Simulation summary

Crystal	Symmetry	Case	Theory	Computed E_gap [eV]	lab value
LiNa3C2O6	#8	-	GGA-PBEsol	3.7	-
Ge4H	-	atomically thin sheet	HSE	0.8	-
ordered WSe1.5Te0.5	#12	atomically thin sheet, thickness 1 layer	GLLB-SC	2.1	-
hafnium oxide	#61	(001) facet, t_film = 10.1 Å	HSE06@PBE	5.1	bulk HfO2 (phase not stated): band gap 5.8 eV
wurtzite aluminum phosphide	-	(10-10) facet, t_film = 16.7 Å	HSE06@PBE	2.6	bulk AlP (F-43m): band gap 2.45 eV (300 K)
PbSbO2Br	#107	-	HSE06@PBE	2.3	PbSbO2Br (alloy, I4/mmm): band gap 2.67 eV (UV/Vis diffuse reflectance)
θ-alumina	#12	-	r²SCAN	5.2	band gap 7.4 eV (θ)
ordered In0.5Ga0.5N	#12	-	PBE0@PBE	2.1	In0.5Ga0.5N (alloy, wurtzite, P63mc): band gap 1.75 eV (film, 295 K, optical absorption)
Pt3Te2	I4/mmm	sheet, 4 layers	PBE+D3(BJ)	0.0	-
ordered In0.5Al0.5Sb	#160	(11-20) facet, t_film = 6.8 Å	revTPSS	0.2	-
CsYHgSe3	Cmcm	(110) surface, 8.1 Å film	HSE06@PBE	3.1	bulk CsYHgSe3 (Cmcm): band gap 2.54 eV (single crystal, (001) face, single-crystal optical absorption)
SiMoN2H4	#38	-	DFT-LDA	1.3	-
CdMgSSe	P3m1	-	HSE06@PBE	2.7	-
LuAgMgB6	#38	-	GGA-PBEsol	0.0	-
cesium tellurium iodide	#225	(111) facet, t_film = 13.4 Å	GGA-PBE	1.6	bulk Cs2TeI6 (Fm-3m): optical gap 1.59 eV (approximate, UV-visible diffuse reflectance)
zircon-type ZrSiO4	-	(110) facet, t_film = 7.1 Å	PBE0@PBE	6.9	bulk ZrSiO4 (body-centred tetragonal, I41/amd): band gap 6.5 eV (approximate experimental value)
NiCoFe	#156	-	DFT-LDA	0.0	-
Ga2PAs	P3m1	(11-20) surface, 7.8 Å film	HSE06@PBE	2.2	bulk Ga2PAs (alloy, F-43m): band gap 2.0 eV (300 K)
C54 TiGe2	Fddd	(010) surface, 8.5 Å film	r2SCAN+rVV10	0.0	bulk TiGe2 (Fddd): band gap 0 eV (metallic, no gap)
FeSi-type SnRh	-	(001) facet, t_film = 7.7 Å	r²SCAN	0.0	-
GaSc4InN6	#65	-	HSEsol	1.4	-
Al3GaAs4	P-43m	-	r²SCAN	1.5	Ga0.25Al0.75As (alloy, F-43m): band gap 2.0 eV (300 K, indirect, Schottky barrier photoresponse)
Sn2Cd2Ni3	#12	(001) facet, t_film = 14.7 Å	GGA-PBE	0.0	-
InGa3S4	Pm	-	GGA-PBEsol	1.7	-